DFT results

magnesium germanium phosphide (I-42d, no. 122) by SCAN → calculated largest energy gap near the Fermi level 1.713 eV, calculated E$_{LUMO}$ − E$_{HOMO}$ 1.713 eV [expt.: MgGeP2 (sphalerite, F-43m): band gap = 2.0 eV]
Zr$_{3}$Ge$_{3}$N$_{8}$ (R-3m, no. 166), O at the N position (O$_{N}$) (next to 3 Ge and 1 Zr), 1 out of 16 by SCAN (remark: doubtful: it includes the strain energy of another functional's geometry) → ΔE$_{sub}$ -2.13 eV
MgPb4SnS6 (P2/m) by LDA → E$_{form}$ -0.82 eV per atom
GeSi$_{7}$ (Cmm2, no. 35), (010) surface, H-terminated 4.7 Å slab by GGA-PBE → VBM depth below vacuum 5.06 eV
ZrO2 (Pnma), Nb substituting for Zr, 1 in 8 by GGA-PBE → total spin magnetic moment of the cell 0.999 Bohr magnetons
SnGeS2 (Cm), (010) surface, 7.9 Å film by LDA → electron affinity 4.02 eV
Cu$_{3}$Sn$_{4}$O$_{12}$ (Im-3, no. 204) by r²SCAN → electronic DOS in a window of about ±0.4 eV centered on the Fermi energy 0.228 states/eV per atom, spin polarization near E$_{F}$ 88.90 %, largest single-site spin moment (m$_{max}$) 0.227 Bohr magnetons
CaGeSi (R3m, no. 160), (11-20) surface, thickness t = 9.8 Å by GGA-PBE → VBM depth below vacuum 3.25 eV
BZO (P4/mmm, no. 123), neutral O vacancy (V$_{O}$) (site 1 of 2), 30-atom supercell at +1.5% equibiaxial strain parallel to (001), pure elements as reservoirs by SevenNet-0 (machine-learned potential) → formation enthalpy 6.31 eV
In$_{3}$P$_{2}$As (P3m1, no. 156), (11-20) surface, thickness t = 8.4 Å by HSE06@PBE → calculated electronic band gap 1.74 eV
3R-MoSe2 (R3m), sheet, 1 layer by PBE+D3(BJ) → energy of cleavage 0.55 J m-2
TiW$_{2}$ (C2/m, no. 12), (100) surface, thickness t = 7.8 Å by GGA-PBE → mean distance to the closest neighbouring atom 2.650 Å, slab thickness between the outermost nuclei 6.537 Å, shortest interatomic distance d$_{min}$ 2.509 Å
CuInSSe (P3m1, no. 156), (11-20) surface, thickness t = 8.0 Å by WC → calculated E$_{g}$ (direct) 0.329 eV [expt.: bulk CuInSSe (alloy, I-42d): band gap = 1.2 eV]
Sr$_{2}$HfZrO$_{6}$ (P4/mbm, no. 127), neutral Zr on the Hf site (Zr$_{Hf}$), 40 atoms per supercell by GGA-PBE → average outward movement of the atoms coordinating the defect site 0.014 Å, maximum displacement of a host atom from its unrelaxed position 0.022 Å
Ag$_{2}$GeS$_{3}$ (Cmc2$_{1}$, no. 36) by GGA-PBEsol → calculated E$_{g}$ (direct) 0.595 eV [expt.: smallest direct gap = 2.13 eV (powder, UV-vis diffuse reflectance)]
epsilon-iron monosilicide, (001) surface, thickness t = 6.6 Å by optB86b-vdW (remark: doubtful) → electron work function 4.79 eV
LaYTa2O8 (P2), N substituting for O (site 2 of 4), 1 in 16 by GGA-PBE → a-axis length 5.247 Å, b lattice parameter 5.695 Å, unit cell dimension c 5.437 Å, average nearest-neighbor distance at the doped site 1.963 Å, relative variation of the volume per atom 0.751 %
Sc$_{3}$AlN$_{4}$ (R-3m, no. 166), (11-20) surface, thickness t = 4.7 Å by LDA (remark: doubtful: the gap is so narrow that the bands may be crossed or inverted) → calculated E$_{g}$ (direct) 0.056 eV
SrCaSn2O6 (I-42m) by GGA-PBE → volume per atom 13.4 Å3/atom
Nb$_{2}$CP MAX phase by r²SCAN → a-axis length 3.305 Å, unit cell dimension c 11.54 Å, theoretical density 6.962 g/cc, mean distance to the closest neighbouring atom 2.315 Å, shortest interatomic distance d$_{min}$ 2.227 Å [expt.: a = 3.28, c = 11.5 Å (powder), density = 7.09 g/cm³ (theoretical density from lattice parameters)]
Mg$_{6}$AsP$_{2}$Br$_{3}$ (R32, no. 155) by GGA-PBEsol → theoretical density 2.926 g/cc, mean distance to the closest neighbouring atom 2.641 Å, a-axis length 7.988 Å, unit cell dimension c 16.09 Å, avg. distance from P to its 5 NNs 2.643 Å, avg. distance from As to its 5 NNs 2.726 Å
Rb$_{3}$TaO$_{8}$ (I-42m, no. 121) by GGA-PBEsol → volume per atom 16.5 Å3/atom [expt.: volume = 16.76 Å³/atom (diffraction)]
BaSrO$_{2}$ (P4/mmm, no. 123), (110) surface, thickness t = 8.2 Å by SevenNet-l3i5 (machine-learned potential) → surface formation energy 0.35 J m-2
HfVS$_{4}$ (C2/m, no. 12), ultrathin sheet, 1 monolayer by PBE+D3(BJ) → E$_{form}$ -1.16 eV per atom